Simulation summary

| Crystal | Space group | System | Theory | Remark | Result | measured |
|---|---|---|---|---|---|---|
| m-Ag$_2$Mo$_2$O$_7$ | - | - | r2SCAN | - | ΔE$_f$ -1.60 eV atom⁻¹ | - |
| MgGa | Cmcm | - | r2SCAN | - | crystal density 3.95 g/cc; energy relative to competing phases -22 meV/atom; cohesive energy E$_c$ 2.45 eV atom⁻¹; Fermi-level density of states 0.29 per eV per atom | - |
| LiZn$_2$GaO$_4$ | Pc | - | r2SCAN | - | electron density-of-states effective mass 0.31 m_0; minimum directional electron effective mass 0.31 m_0; effective electron mass m$_n$* in the direction of largest mass 0.33 m_0; energy separation to the next conduction band at the CBM 3.98 eV; density of states effective mass of holes m$_{dh}$ 3.78 m_0; hole effective mass in the lightest direction 2.43 m_0 | - |
| CaSO$_4$ | I4$_1$/amd | - | r2SCAN | without LO-TO splitting | highest Γ-point phonon frequency 1148 1/cm | CaSO4 (Cmcm): highest zone-centre phonon 1160 cm⁻¹ (Raman) |
| Ge$_3$Te$_2$Br$_2$ | R$\bar{3}$m | - | HSE06 | - | calculated E$_g$ (direct) 1.28 eV | - |
| CsNaAu | Cmcm | - | r2SCAN | - | net magnetization 0.00 μB per atom | - |
| spinel CuTi$_2$S$_4$ | - | - | PBEsol | - | ΔE$_f$ -1.23 eV atom⁻¹ | - |
| MgGe$_2$As$_2$S$_2$ | P$\bar{3}$m1 | gap: HSE06, wavelength: 589, thickness: 500 | r2SCAN+rVV10 with independent particles and HSE06's gap | - | polarization anisotropy of the absorption onset 0.57 eV; linear absorption coefficient at a wavelength of 589 nm 3.03 per μm; theoretical maximum solar cell efficiency for a film 500 nm thick 22.1 %; ion-clamped dielectric constant within the independent-particle approximation (IPA) 8.43 | - |